r²SCAN gives Co$_2$N (Pnnm) a V/N of 8.9 Å3/atom. When it is measured, the volume is 9.52 Å³/atom (diffraction). HSE06 predicts that Cr$_5$B$_3$ (I4/mcm) (at p = 12 GPa) has a V/N of 8.5 Å3/atom. In experiments on Cr5B3 (I4/mcm) at ambient pressure, the volume is 9.91 Å³/atom (diffraction). LDA gives Bi$_4$PbSrO$_8$ (Cm) (remark: doubtful) a hole effective mass (harmonic mean over directions) of 3.759 mₑ. MACE-MPA-0 (machine-learned potential) gives Sr2AuAsO6 (C2/m) a V/N of 13.8 Å3/atom. PBEsol+DMFT gives CuPtCo$_3$ (R3m) (at p = 7.5 GPa) a largest local d moment surviving at long times in the paramagnet of 1.181 μ_B, a largest instantaneous d-electron local moment of 1.736 μ_B and a quasiparticle mass enhancement factor m*/m$_b$ of 2.692. r²SCAN gives HfNb3Si2Ge2 (Pm) (+1.2% shear strain between [001] and [010]) a mean distance to the closest neighbouring atom of 2.543 Å, a minimum first-shell distance around Hf of 2.634 Å and a distance from Hf to its farthest first-shell neighbor of 2.772 Å. GLLB-SC predicts that SnS$_2$ (Fd$\bar{3}$m) (at p = 2 GPa) has a calculated minimum direct energy gap of 2.496 eV. In experiments on SnS2 (P-3m1) at ambient pressure, the smallest direct gap is 2.88 eV (optical measurement). HSE06 predicts that PbNiH$_6$ (R$\bar{3}$m) (biaxially strained by +2.4% in the (10$\bar{1}$0) plane) has a V/N of 9.4 Å3/atom. PBEsol predicts that TlPt$_2$Np$_2$ (P4/mbm) (remark: not the ground state) has a net spin moment of 1.49 μ_B/atom. PET-OMat-S (machine-learned potential) gives Ni$_3$Pt$_3$Ti$_2$ (Pmmm) (-1% uniaxial deformation along [010]) a V/N of 13.5 Å3/atom. HSE06 predicts that Br5Cs2STa (I4mm) has a calculated band gap of 2.97 eV. HSE06+D3 predicts that AlGa$_7$Se$_5$S$_3$ (P3m1) ([1$\bar{1}$00]–[11$\bar{2}$0] shear strain: +6.75%) has a mean distance to the closest neighbouring atom of 2.385 Å, a minimum first-shell distance around Se of 2.406 Å and a distance from Se to its farthest first-shell neighbor of 2.459 Å. PBEsol gives Ti$_2$TaC (Cmmm) a V/N of 14.0 Å3/atom. PBEsol gives Zn3S2Se (P63mc) (at 6 GPa) a lowest zone-center optical phonon frequency (negative if imaginary) of 34.57 cm^-1, an average high-frequency dielectric constant of 6.384 and an orientationally averaged refractive index in the long-wavelength limit of 2.527. PBEsol predicts that Cs2NaSbClF5 (I4mm) (on the lattice of Cs2NaFeClF5) has a calculated band gap of 3.68 eV. r2SCAN+D3(BJ) gives C$_{20}$H$_8$S$_2$ (P2$_1$/c) (at p = 1.5 GPa) (remark: doubtful: the result may have an error that comes from the set-up or the analysis) a CBM effective mass of 7.59 mₑ.